r²SCAN+rVV10 run on ordered In0.25Ga0.75As (Amm2), tin-for-indium substitution, substituted fraction x = 1/4 (remark: doubtful) finished: substitution energy = 1.15 eV
PBE run on CaFeCoAs2 (I-4m2), (100) facet, 5.8 Å thick film (remark: doubtful) finished: calculated band gap = 0.00 eV
RPBE run on Ti2CSi (Pmc21), (010) surface, 4.7 Å film (remark: doubtful: it includes the strain energy of another functional's geometry) finished: surface energy per unit area = 1.81 J m-2
LDA run on ordered Ge0.375Si0.625 (Cm) finished: unit cell dimension a = 14.40 Å, cell length b = 3.864 Å, length of lattice vector c = 6.694 Å
PBEsol run on ScAlO3 (scandium orthoaluminate) (R3c), (11-20) facet, 7.6 Å thick film finished: calculated band gap = 3.70 eV
rev-vdW-DF2 run on AlGa2Nb3N8 (Pm) finished: me* = 1.02 mₑ
PET-OMAD-S (machine-learned potential) run on Zr3MoC4 (C2/m), (010) surface, 6.5 Å film finished: surface energy per unit area = 3.01 J m-2
PBE run on alpha-quartz silicon dioxide, nitrogen-for-oxygen substitution, substituted fraction x = 1/18 finished: net spin magnetic moment per cell = 1 Bohr magnetons, largest atomic spin magnetic moment = 0.542 Bohr magnetons
PBEsol run on MgSb2 (P21/m) finished: volume = 25.9 Å^3/atom
WC run on rutile (titania), (100) facet, 11.6 Å thick film finished: calculated minimum direct band gap = 1.913 eV [expt.: bulk TiO2 (rutile, P42/mnm): smallest direct gap = 3.2 eV]
rVV10 run on GeBi2Te4 (R-3m) finished: volume = 33.9 Å^3/atom [expt.: volume = 29.61 Å³/atom (diffraction)]
PBE0@PBE run on ordered Mg0.5Zn0.5Se (P3m1), (11-20) facet, 4.1 Å thick film finished: ionisation energy = 7.33 eV